{"formula": "RbOs2S6", "sg": "Fd-3m, cubic", "xc": "PBEsol", "formation energy per atom [eV per atom]": -0.11}
{"formula": "WMoS4", "case": "two-dimensional (2D) nanosheet", "xc": "PBEsol", "E_vac − E_F [eV]": 5.67}
{"formula": "EuO", "sg": "Fm-3m, cubic", "case": "+1% uniaxial strain along [111]", "xc": "PBE", "cell volume per atom [Å^3/atom]": 16.2, "lab value": "unstrained EuO (Fm-3m): volume 17.01 Å³/atom (diffraction)"}
{"formula": "ZrTa3Si4", "sg": "Pm, monoclinic", "case": "+5.4% shear strain between [001] and [010]", "xc": "PBEsol", "⟨d_NN⟩ [Å]": 2.482, "minimum first-shell distance around Zr [Å]": 2.595, "longest Zr bond length in the first coordination shell [Å]": 2.791}
{"formula": "In2Ga3P5", "sg": "C2, monoclinic", "xc": "PBEsol", "formation energy per atom [eV per atom]": -0.31}
{"formula": "Cu", "xc": "rev-vdW-DF2", "bulk modulus K [GPa]": 148, "lab value": "bulk modulus 138 GPa (fcc)"}
{"formula": "Mn2Ag4GaSi", "sg": "R-3m", "xc": "PBEsol", "net spin moment [μB/atom]": 1.01}
{"formula": "theta-Al2O3", "sg": "C2/m", "case": "at 7.5 GPa", "xc": "optB88-vdW", "harmonic mean of the directional hole effective masses [mₑ]": 3.528}
{"formula": "GeSSe", "sg": "P-3m1", "xc": "PBE+D3(BJ)", "density of states N(E) averaged over approximately E_F ± 0.2 eV [states/eV per atom]": 0.200, "G_H [GPa]": 20.70, "Young's modulus E in the Hill approximation [GPa]": 52.77, "elastic modulus C11 [GPa]": 122.3, "elastic modulus C12 [GPa]": 48.55, "elastic modulus C13 [GPa]": 15.00}
{"formula": "GeSi2C2Sn", "sg": "Cm, monoclinic", "case": "+0.75% biaxial strain in the (100) plane", "xc": "PET-OMat-S (machine-learned potential)", "cell volume per atom [Å^3/atom]": 15.6}
{"formula": "HgZnSe2", "sg": "R3m, rhombohedral", "case": "-2% biaxial strain in the (0001) plane", "xc": "PBEsol", "strain along the (0001) plane normal [%]": 1.624}
{"formula": "W2Se3S", "case": "two-dimensional (2D) nanosheet", "xc": "GFN1-xTB (tight binding)", "remark": "without LO-TO splitting", "highest-frequency Γ mode without LO–TO splitting [1/cm]": 403}